Compound; Symmetry; Theory; Remark; Result; measured
Cu2Ta3NbSb6; Fmm2; r2SCAN; -; "mass per unit volume 10.47 g/cm^3; average nearest-neighbour interatomic distance 2.792 Å; unit-cell parameter a 7.514 Å; b lattice parameter 7.535 Å; unit-cell parameter c 16.74 Å; average distance from Nb to its 9 nearest neighbors 2.879 Å"; -
SrBi2HfSO5; P1; r2SCAN; -; "mass per unit volume 7.428 g/cm^3; average nearest-neighbour interatomic distance 2.174 Å; unit-cell parameter a 5.863 Å; b lattice parameter 5.928 Å; unit-cell parameter c 6.514 Å; mean nearest-neighbor distance dNN(O) 2.083 Å"; -
Bi3SbAsSe2; P-1; PBEsol; -; "mass per unit volume 7.877 g/cm^3; average nearest-neighbour interatomic distance 2.818 Å; unit-cell parameter a 7.556 Å; b lattice parameter 8.293 Å; unit-cell parameter c 8.296 Å; average distance from Sb to its 5 nearest neighbors 3.075 Å"; -
Ca2CoCuO4; Cmmm; r2SCAN; doubtful; "mass per unit volume 4.654 g/cm^3; average nearest-neighbour interatomic distance 2.059 Å; unit-cell parameter a 6.421 Å; b lattice parameter 9.434 Å; unit-cell parameter c 3.141 Å; average distance from Cu to its 2 nearest neighbors 2.056 Å"; -
MgCN2; I-42d; HSE06; -; "mass per unit volume 1.905 g/cm^3; average nearest-neighbour interatomic distance 1.427 Å; unit-cell parameter a 9.020 Å; unit-cell parameter c 5.515 Å; average distance from Mg to its 4 nearest neighbors 2.063 Å"; -
Ta4Re3Ir; Pmmm; r2SCAN; -; "mass per unit volume 18.94 g/cm^3; average nearest-neighbour interatomic distance 2.738 Å; unit-cell parameter a 3.237 Å; b lattice parameter 4.475 Å; unit-cell parameter c 8.927 Å; average distance from Re to its 8 nearest neighbors 2.755 Å"; -
Sc2GeO5; I41/amd; r2SCAN; -; "mass per unit volume 3.798 g/cm^3; average nearest-neighbour interatomic distance 1.890 Å; unit-cell parameter a 5.745 Å; unit-cell parameter c 12.85 Å; average distance from Ge to its 4 nearest neighbors 1.750 Å"; -
Mn4Co8Si3Ge; Pm-3m; PBEsol; -; "mass per unit volume 8.092 g/cm^3; average nearest-neighbour interatomic distance 2.404 Å; unit-cell parameter a 5.583 Å; average distance from Si to its 8 nearest neighbors 2.409 Å; average distance from Ge to its 8 nearest neighbors 2.445 Å"; -
Ca2Mn3O8; C2/m; HSE06; not the ground state; "mass per unit volume 4.169 g/cm^3; average nearest-neighbour interatomic distance 1.931 Å; unit-cell parameter a 11.02 Å; b lattice parameter 5.812 Å; unit-cell parameter c 4.925 Å; angle β between the conventional lattice vectors a and c 109.6 deg"; a = 11.008, b = 5.84, c = 4.937 Å (4 K, neutron powder diffraction, on the paper's own axes)
RbTl3La2In2O8; C2/m; HSE06; -; "mass per unit volume 7.923 g/cm^3; average nearest-neighbour interatomic distance 2.432 Å; unit-cell parameter a 12.16 Å; b lattice parameter 7.119 Å; unit-cell parameter c 7.594 Å; angle β between the conventional lattice vectors a and c 121.7 deg"; -
BeCuSeTe; Cc; r2SCAN; -; "mass per unit volume 5.479 g/cm^3; average nearest-neighbour interatomic distance 2.322 Å; unit-cell parameter a 7.887 Å; b lattice parameter 7.890 Å; unit-cell parameter c 6.600 Å; angle β between the conventional lattice vectors a and c 124.5 deg"; -
InGaAl6Sb8; Cm; PBEsol; -; "mass per unit volume 4.591 g/cm^3; average nearest-neighbour interatomic distance 2.671 Å; unit-cell parameter a 29.76 Å; b lattice parameter 4.385 Å; unit-cell parameter c 7.567 Å; angle β between the conventional lattice vectors a and c 104.7 deg"; -
Sr3CaIr2Rh6; R3m; r2SCAN; -; "mass per unit volume 9.637 g/cm^3; average nearest-neighbour interatomic distance 2.814 Å; unit-cell parameter a 5.475 Å; unit-cell parameter c 25.99 Å; average distance from Ca to its 16 nearest neighbors 3.187 Å; average distance from Sr to its 16 nearest neighbors 3.221 Å"; -
Hf6B3N2; C2/m; r2SCAN; -; "mass per unit volume 12.15 g/cm^3; average nearest-neighbour interatomic distance 2.288 Å; unit-cell parameter a 5.773 Å; unit-cell parameter c 5.704 Å; angle β between the conventional lattice vectors a and c 109.6 deg; average distance from Hf to its 5 nearest neighbors 2.332 Å"; -
AlVO3; C2/m; r2SCAN; -; "mass per unit volume 4.361 g/cm^3; average nearest-neighbour interatomic distance 1.876 Å; unit-cell parameter a 10.86 Å; b lattice parameter 2.891 Å; unit-cell parameter c 6.336 Å; angle β between the conventional lattice vectors a and c 105.4 deg"; -
Na6LaLuAs4; C2/m; PBEsol; -; "mass per unit volume 4.612 g/cm^3; average nearest-neighbour interatomic distance 2.859 Å; unit-cell parameter a 16.55 Å; b lattice parameter 4.650 Å; unit-cell parameter c 8.040 Å; angle β between the conventional lattice vectors a and c 119.0 deg"; -
Co2Ni2PdPt5Cu6; P1; r2SCAN; -; "mass per unit volume 13.65 g/cm^3; average nearest-neighbour interatomic distance 2.524 Å; unit-cell parameter a 4.594 Å; b lattice parameter 5.384 Å; unit-cell parameter c 9.130 Å; average distance from Ni to its 12 nearest neighbors 2.619 Å"; -
Ta2Ti3Ru7; P3m1; r2SCAN; -; "mass per unit volume 10.93 g/cm^3; average nearest-neighbour interatomic distance 2.610 Å; unit-cell parameter a 5.166 Å; unit-cell parameter c 7.976 Å; average distance from Ti to its 6 nearest neighbors 2.769 Å; average distance from Ta to its 6 nearest neighbors 2.916 Å"; -
ordered PuSe0.25S0.75; Pm-3m; PBEsol; -; "mass per unit volume 11.01 g/cm^3; average nearest-neighbour interatomic distance 2.789 Å; unit-cell parameter a 5.579 Å; average distance from Se to its 6 nearest neighbors 2.789 Å; average distance from S to its 6 nearest neighbors 2.789 Å"; -
ordered Hf2Sb0.75As0.25; Amm2; r2SCAN; -; "mass per unit volume 12.24 g/cm^3; average nearest-neighbour interatomic distance 2.849 Å; unit-cell parameter a 5.750 Å; b lattice parameter 5.748 Å; unit-cell parameter c 15.34 Å; average distance from As to its 9 nearest neighbors 2.894 Å"; -
Mg2Cd2S3Se; Pmmm; r2SCAN; -; "mass per unit volume 4.687 g/cm^3; average nearest-neighbour interatomic distance 2.684 Å; unit-cell parameter a 3.829 Å; b lattice parameter 5.416 Å; unit-cell parameter c 7.663 Å; average distance from Cd to its 6 nearest neighbors 2.709 Å"; -
Sc6Hf3TiN8; Cm; r2SCAN; -; "mass per unit volume 7.028 g/cm^3; average nearest-neighbour interatomic distance 2.216 Å; unit-cell parameter a 26.17 Å; b lattice parameter 3.177 Å; unit-cell parameter c 5.500 Å; angle β between the conventional lattice vectors a and c 93.98 deg"; -
MnFe2PtNi4; Amm2; r2SCAN; -; "mass per unit volume 10.30 g/cm^3; average nearest-neighbour interatomic distance 2.531 Å; unit-cell parameter a 3.500 Å; b lattice parameter 5.256 Å; unit-cell parameter c 10.46 Å; average distance from Mn to its 12 nearest neighbors 2.580 Å"; -
ordered SnSe0.875S0.125; P1; r2SCAN+rVV10; -; "mass per unit volume 5.916 g/cm^3; average nearest-neighbour interatomic distance 2.709 Å; unit-cell parameter a 7.614 Å; b lattice parameter 7.626 Å; unit-cell parameter c 8.334 Å; average distance from S to its 3 nearest neighbors 2.658 Å"; -